{"compound": "Co2AlSi2", "space_group": "P-3m1", "method": "PBEsol", "remark": "without LO-TO splitting", "top zone-centre optical mode [cm^-1]": 441}
{"compound": "tetragonal TlInTe2", "space_group": "I4/mcm", "system": "at 6 GPa", "method": "r²SCAN", "remark": "without LO-TO splitting", "top zone-centre optical mode [cm^-1]": 205}
{"compound": "cubic CaSiO3 perovskite", "system": "(110) in-plane biaxial strain of +3%", "method": "r²SCAN", "remark": "without LO-TO splitting", "top zone-centre optical mode [cm^-1]": 715}
{"compound": "Hf2VS3Te3", "space_group": "P3m1", "method": "rVV10", "remark": "without LO-TO splitting", "top zone-centre optical mode [cm^-1]": 302}
{"compound": "Li6ZrSn", "space_group": "Amm2", "method": "PBEsol", "remark": "without LO-TO splitting", "top zone-centre optical mode [cm^-1]": 369}
{"compound": "MgAg2SiS4", "space_group": "I-42m", "method": "r²SCAN", "remark": "without LO-TO splitting", "top zone-centre optical mode [cm^-1]": 505}
{"compound": "W2NiAl3", "space_group": "R-3m", "method": "PBEsol", "remark": "without LO-TO splitting", "top zone-centre optical mode [cm^-1]": 602}
{"compound": "D03 Fe3Ga", "space_group": "Fm-3m", "system": "at 4 GPa", "method": "LDA", "remark": "without LO-TO splitting", "top zone-centre optical mode [cm^-1]": 293}
{"compound": "Tl2HSCl", "space_group": "P4mm", "method": "PBEsol", "remark": "without LO-TO splitting", "top zone-centre optical mode [cm^-1]": 2483}
{"compound": "Sn4Ge7Si", "space_group": "P3m1", "method": "MACE-MPA-0 (machine-learned potential)", "remark": "without LO-TO splitting", "top zone-centre optical mode [cm^-1]": 318}
{"compound": "PdAl2", "space_group": "P-62m", "method": "PET-OMAD-S (machine-learned potential)", "remark": "without LO-TO splitting", "top zone-centre optical mode [cm^-1]": 367}
{"compound": "HgSnSe", "space_group": "P3m1", "method": "PBEsol", "remark": "without LO-TO splitting", "top zone-centre optical mode [cm^-1]": 133}
{"compound": "LaPtIn3", "space_group": "I4mm", "system": "(001) in-plane biaxial strain of -2%", "method": "r²SCAN", "remark": "without LO-TO splitting", "top zone-centre optical mode [cm^-1]": 187}
{"compound": "zircon-type HfSiO4", "method": "PBEsol", "remark": "without LO-TO splitting", "top zone-centre optical mode [cm^-1]": 1017, "expt.": "highest zone-centre phonon = 1018 cm⁻¹ (Raman spectroscopy)"}
{"compound": "NiAuCu2", "space_group": "R3m", "method": "EAM (force field)", "remark": "without LO-TO splitting", "top zone-centre optical mode [cm^-1]": 249}
{"compound": "Heusler Co2MnSb", "space_group": "Fm-3m", "method": "HSE06", "remark": "without LO-TO splitting", "top zone-centre optical mode [cm^-1]": 237}